Simulation summary

At the PET-OMat (a learned potential that was trained on PBE), at its own relaxed structure and not DFT's level, TmIn3 (space group Pm-3m) shows an atomic volume of 24.8 Å³/atom. In experiments on it, the volume is 23.53 Å³/atom (diffraction).
At the LAK level, orthophosphoric acid (space group P21/c) shows an atomic volume of 9.6 Å³/atom. In experiments on it, the volume is 9.80 Å³/atom (293 K, diffraction).
According to HSE06+D3, xenotime YPO4 (space group I41/amd) has an atomic volume of 11.7 Å³/atom. In experiments on it, the volume is 11.94 Å³/atom (diffraction).
At the HSE06 hybrid DFT level, chalcopyrite zinc germanium diarsenide (space group I-42d) shows an atomic volume of 22.8 Å³/atom. Experiment gives it a volume of 22.40 Å³/atom (diffraction).
According to r2SCAN meta-GGA, K2CuNbS4 (space group Fddd) has an atomic volume of 26.6 Å³/atom. In the lab, it shows a volume of 26.50 Å³/atom (diffraction).
At the PBE0 level, titanium(II) bromide (space group P-3m1) shows an atomic volume of 31.2 Å³/atom.
According to PBE0, Na6Si3OS8 (space group P21/c) has an atomic volume of 22.3 Å³/atom.
At the revTPSS level, Heusler Ni2HfAl (space group Fm-3m) shows an atomic volume of 13.6 Å³/atom.
At the LAK level, tellurium(IV) iodide (space group I41/amd) shows an atomic volume of 45.9 Å³/atom.
At the optB86b-vdW level, zircon-type ScPO4 (space group I41/amd) shows an atomic volume of 10.6 Å³/atom. Measurements on it find a volume of 10.43 Å³/atom (diffraction).
At the PBE0 level, 8H hexagonal perovskite LiBa4Ta3O12 shows an atomic volume of 13.9 Å³/atom. Experiment gives LiBa4Ta3O12 (P63mc) a volume of 13.91 Å³/atom (diffraction).
According to vdW-DF-cx, Cs2SO4 (space group Pnma) has an atomic volume of 19.9 Å³/atom. Experiment gives it a volume of 20.00 Å³/atom (diffraction).
According to PET-OMat (a learned potential that was trained on PBE), at its own relaxed structure and not DFT's, Fe2MnGa (space group Fm-3m) (remark: in space group I4/mmm) has an atomic volume of 12.1 Å³/atom.
At the HSE06 hybrid DFT level, perrhenic anhydride (space group P212121) (remark: it relaxed far from the starting structure) shows an atomic volume of 16.3 Å³/atom. As measured, Re2O7 (P212121) has a volume of 14.38 Å³/atom (diffraction).
At the optB88-vdW level, zircon-type holmium vanadate shows an atomic volume of 13.3 Å³/atom. Experimentally, it has a volume of 12.98 Å³/atom (diffraction).
According to r²SCAN+D3, Na2CdGe2S6 (space group Cc) has an atomic volume of 23.6 Å³/atom. As measured, it has a volume of 23.93 Å³/atom (293 K, diffraction).